Simulation summary

When MgZn4O5 [I4/mmm] is calculated with PET-OMAD-S (machine-learned potential), the volume is 10 Å³ per atom. We ran PET-MAD-S 1.6 (machine-learned potential) on NaMoO3F [P21/m] and found that its volume is 13 Å³ per atom. We ran r²SCAN on Mg2PbF6 [P-31m] and found that its volume is 14 Å³ per atom. When Sc₄TiMnNi₆ [P-3m1] is calculated with MACE-MPA-0 (machine-learned potential), the volume is 15 Å³ per atom. We ran HSE06 on Sr₂Ca₂Sn₃PbTe₈ [C2/m] and found that its volume is 34 Å³ per atom. We ran PBEsol on MnFe₂F₈ [I-42m] (remark: not the ground state) and found that its volume is 11 Å³ per atom. When Ti₁₂FeCo₃ [C2/m] is calculated with PBEsol, the volume is 14 Å³ per atom. When Be₂Zn₃SSe₄ [Cm] is calculated with PBEsol, the volume is 19 Å³ per atom. We ran vdW-DF2 on Mo₂CoNi₂Si₄ [Imm2] and found that its volume is 15 Å³ per atom. We ran PET-OMAD-S (machine-learned potential) on Mg₂Al₃GaS₄Se₄ [P1] and found that its volume is 23 Å³ per atom. We ran PET-OMat-S (machine-learned potential) on Sn3Se2S2 [P-1] and found that its volume is 28 Å³ per atom. When RuAu₂O₅ [I4mm] is calculated with r²SCAN+D3(BJ), the volume is 14 Å³ per atom. We ran PBEsol on CdSnBi₂ [I-42d] and found that its volume is 37 Å³ per atom. We ran rev-vdW-DF2 on AgAuAs₂O₄ [Pm] and found that its volume is 15 Å³ per atom. When η-AuSn4 [Ccce] is calculated with PBEsol, the volume is 25 Å³ per atom. In the lab, AuSn4 (Aea2) shows a volume of 24.84 Å³/atom (diffraction). When cesium bifluoride [C2/m] is calculated with PBEsol, the volume is 23 Å³ per atom. When Rb2Au6SnSi [R3m] is calculated with SevenNet-0 (machine-learned potential), the volume is 27 Å³ per atom. We ran r²SCAN on La2Ru3Ni [R-3m] and found that its volume is 18 Å³ per atom. When zinc germanate [R-3] is calculated with MACE-MPA-0 (machine-learned potential), the volume is 14 Å³ per atom. In the lab, Zn2GeO4 (R-3) shows a volume of 13.41 Å³/atom (diffraction). When Re₂Al [I4/mmm] is calculated with r²SCAN, the volume is 14 Å³ per atom. When CsPbTlBr6 [P312] is calculated with PBEsol, the volume is 42 Å³ per atom. When CoAl₅ [P-3m1] is calculated with PBEsol, the volume is 15 Å³ per atom. We ran PBEsol on GaSn2Bi [I-42d] and found that its volume is 33 Å³ per atom. When LaZrAs [P4/nmm] is calculated with PET-MAD-S 1.6 (machine-learned potential), the volume is 25 Å³ per atom. We ran PET-OMat-S+D3(BJ) (machine-learned potential) on aluminum chloride [R-3] and found that its volume is 22 Å³ per atom. Experiment gives AlCl3 (C2/m) a volume of 22.09 Å³/atom (diffraction). When BaCo2B2 [I4/mmm] is calculated with r²SCAN, the volume is 15 Å³ per atom. When Au₉Cu [P2/m] is calculated with r²SCAN, the volume is 17 Å³ per atom. When PtPd₄Ag₄ [I4/mmm] is calculated with PET-OMAD-S (machine-learned potential), the volume is 15 Å³ per atom. We ran PBEsol on Ge₃SiC₂ [P1] and found that its volume is 15 Å³ per atom. When ZnInAsTe [R3m] is calculated with r²SCAN, the volume is 29 Å³ per atom. When Cs2Pb2I3Br3 [Pmc21] is calculated with PET-MAD-S 1.6 (machine-learned potential), the volume is 43 Å³ per atom. When Pd₄CuIn [C2/m] is calculated with r²SCAN+rVV10, the volume is 15 Å³ per atom.